GGA-PBEsol gives MgCdHg$_2$Se$_4$ in P4mm (in the MgCdHg$_2$S$_4$ lattice) a DOS within ~0.2 eV of E$_F$ of 0.334 states/eV per atom.
r²SCAN+rVV10 predicts that IrPtNi$_3$Al$_5$ in P4mm (remark: doubtful: it includes the strain energy of another functional's geometry) has a formation energy per atom of -0.82 eV per atom.
HSE predicts that SrCd$_2$F$_6$ in C2/m has a theoretical E$_{gap}$ of 5.77 eV.
MACE-MPA-0 (machine-learned potential) gives Pt$_{12}$Ag$_3$Sn in P4/mmm (remark: without LO-TO splitting) a highest phonon wavenumber at q = 0 (without LO–TO splitting) of 175 cm⁻¹.
GGA-PBEsol predicts that Ag$_4$Hf$_2$Se$_5$S in Pm has a theoretical E$_{gap}$ of 0.62 eV.
MS0 gives UFe₄Si₄ in I4/m ((001)-plane biaxial strain: +2.4%) (remark: not the ground state) a total magnetic moment per atom of 0.37 μB per atom.
r²SCAN predicts that ScCrC$_2$ in P4/nmm (remark: without LO-TO splitting) has a highest phonon wavenumber at q = 0 (without LO–TO splitting) of 1182 cm⁻¹.
GGA-PBEsol gives MgZnMo$_2$As$_4$ in P$\bar{3}$m1 a DOS within ~0.2 eV of E$_F$ of 0.326 states/eV per atom.
rVV10 gives SnTiPt$_2$Se$_8$ in P2/m a formation energy per atom of -0.47 eV per atom.
GGA-PBEsol predicts that MgAgHg$_2$Te$_4$ in Ama2 has a Debye temperature from elastic constants of 125.4 K.
HSE gives Cu4Rh2NiAl7 in C2/m (on the lattice of Ru4Rh2NiAl7) a DOS within ~0.4 eV of E$_F$ of 0.235 states/eV per atom.
r²SCAN+D3(BJ) predicts that ZnBi$_2$S$_4$ in P$\bar{3}$m1 has a volume per atom of 26.1 Å³/atom.
r²SCAN gives Ti$_2$Ni$_4$AlGa in P4/mmm (remark: doubtful: the k-mesh, or the interpolation on it, may be too coarse) an a-axis lattice constant of 4.066 Å and a c of 6.109 Å.
Experimentally, unstrained CuInS2 (chalcopyrite, I-42d) has a band gap of 1.5 eV. evGW0@r²SCAN predicts that CuAu-ordered copper indium sulfide (-1.6% (001) biaxial strain) has a theoretical direct band gap of 0.613 eV and a median of the optical transition energies of 5.043 eV.
DFT-LDA gives L10 TiIr a DOS within ~0.2 eV of E$_F$ of 0.997 states/eV per atom and an average Fermi velocity of 4.363 10⁵ m/s.
r²SCAN gives NbVRu$_4$Zn$_2$ in P4/mmm (uniaxially strained by +1% along [110], zero transverse strain) a DOS within ~0.2 eV of E$_F$ of 0.582 states/eV per atom, a strain energy of 1.766 meV atom⁻¹ and a stress along the uniaxial loading direction (positive for tension) of 3.950 GPa.
PBEsol+D3 gives KPbF$_3$ in Pm$\bar{3}$m a theoretical E$_{gap}$ of 2.68 eV.
GGA-PBEsol predicts that La$_4$ScSbSe$_2$ in P2/m has a density ρ of 6.170 g/cm³, a mean distance to the closest neighbouring atom of 3.036 Å, an a-axis lattice constant of 6.741 Å, a b-axis length of 4.249 Å, a c of 8.726 Å and a lattice angle β of the conventional cell of 108.6 deg.
MGGAC predicts that Cs$_2$CaZn$_2$S$_4$ in C2/m has an electron effective mass of 0.50 m0.
Experimentally, CaTe (B1, Fm-3m) has a formation enthalpy of -263.6 kJ/mol (298.15 K). DFT-LDA gives calcium telluride in Pm$\bar{3}$m a formation energy per atom of -1.42 eV per atom.
HSE06+D3 gives C$_{18}$H$_{10}$Cl$_2$ in P$\bar{1}$ (under 2 GPa) a maximum first-shell bond length around chlorine of 1.712 Å and a ΔV/V$_0$ of -11.50 %.
GGA-PBEsol gives ordered Hf$_{0.25}$Ti$_{0.75}$O$_2$ in P422 a theoretical direct band gap of 2.259 eV.
MS-B86bl predicts that molybdenum trioxide-II (-1% (001) biaxial strain) has a median of the optical transition energies of 5.648 eV.
DFT-LDA predicts that TlNbOBr$_4$ in C2 (+0.8% (010) biaxial strain) has a directionally averaged hole effective mass (harmonic mean) of 0.550 m0.
In experiments on unstrained C5Cl3MnO5Sn (P21/c), the volume is 20.69 Å³/atom (diffraction). r²SCAN+rVV10 predicts that C$_5$Cl$_3$MnO$_5$Sn in P2$_1$/c (+2% (001) biaxial strain) has a volume per atom of 19.4 Å³/atom.
WC predicts that Cu4CdSi2S7 in C2 has a theoretical E$_{gap}$ of 1.35 eV.
HSE gives BaCuZn$_3$ in Pm$\bar{3}$m a DOS within ~0.2 eV of E$_F$ of 0.519 states/eV per atom, a G$_{VRH}$ of 24.34 GPa, a modulus of elasticity (Hill average) of 61.54 GPa, an elastic modulus C$_{11}$ of 115.4 GPa, an elastic modulus C$_{12}$ of 7.61 GPa and an elastic modulus C$_{44}$ of 13.35 GPa.
DSH predicts that HfSiO4 in F-43m has a theoretical direct band gap of 9.410 eV.
GGA-PBEsol predicts that Cu$_3$InSn$_3$Bi in Pmm2 (under 3 GPa) (remark: doubtful: the k-mesh, or the interpolation on it, may be too coarse) has a DOS within ~0.2 eV of E$_F$ of 0.352 states/eV per atom.
Measurements on TlPbI3 (Cmcm) find a volume of 40.81 Å³/atom (diffraction). r²SCAN predicts that thallium lead iodide in Cmcm has a volume per atom of 42.3 Å³/atom.
GGA-PBEsol gives Ag$_7$Cu in P4/mmm (-1% (110) biaxial strain) a DOS within ~0.2 eV of E$_F$ of 0.273 states/eV per atom, a strain energy of 1.526 meV atom⁻¹ and a mean in-plane stress (negative in compression) of -1.508 GPa.
SevenNet-0 (machine-learned potential) gives MgTiAu$_4$ in Cmmm a formation energy per atom of -0.47 eV per atom.